Simulation summary

| Formula | Symmetry | Case | Method | Remark | Highest phonon wavenumber at q = 0 (without LO–TO splitting) [cm⁻¹] | measured |
|---|---|---|---|---|---|---|
| HgBr2 | P42/nmc | -3% biaxial strain in the (001) plane | rev-vdW-DF2 | without LO-TO splitting | 170 | - |
| platinum diphosphide | C2/c | - | PET-OMat-S (machine-learned potential) | without LO-TO splitting | 470 | - |
| hcp gold | - | - | EAM (force field) | without LO-TO splitting | 117 | - |
| cubic perovskite PbMoO3 | Pm-3m | - | PET-OMat-S (machine-learned potential) | without LO-TO splitting | 525 | - |
| ordered MgGe$_{0.5}$Si$_{0.5}$N$_{2}$ | P2$_{1}$ | - | PET-OMat-S (machine-learned potential) | without LO-TO splitting | 878 | - |
| cupric oxide | P4$_{2}$/mmc | +4.5% shear strain between [110] and [001] | r2SCAN meta-GGA | without LO-TO splitting | 535 | unstrained CuO (monoclinic tenorite, C2/c): highest zone-centre phonon 633.5 cm⁻¹ (powder, in situ Raman) |
| bismuth oxytelluride | I4/mmm | - | DFT (PBEsol) | without LO-TO splitting | 396 | - |
| RbYOTe | Pmm2 | -1.5% biaxial strain in the (001) plane | DFT (PBEsol) | without LO-TO splitting | 408 | - |
| ordered Sn$_{0.125}$Ge$_{0.125}$Si$_{0.75}$ | P$\bar{4}$2m | - | DFT (PBEsol) | without LO-TO splitting | 475 | - |
| AlGa$_{4}$InP$_{6}$ | P3m1 | - | SevenNet-l3i5 (machine-learned potential) | without LO-TO splitting | 391 | - |
| WO3 | Pm-3m | +0.75% biaxial strain in the (110) plane | SevenNet-0 (machine-learned potential) | without LO-TO splitting | 593 | - |
| InAlPAs | R3m | - | GFN1-xTB (tight binding) | without LO-TO splitting | 386 | - |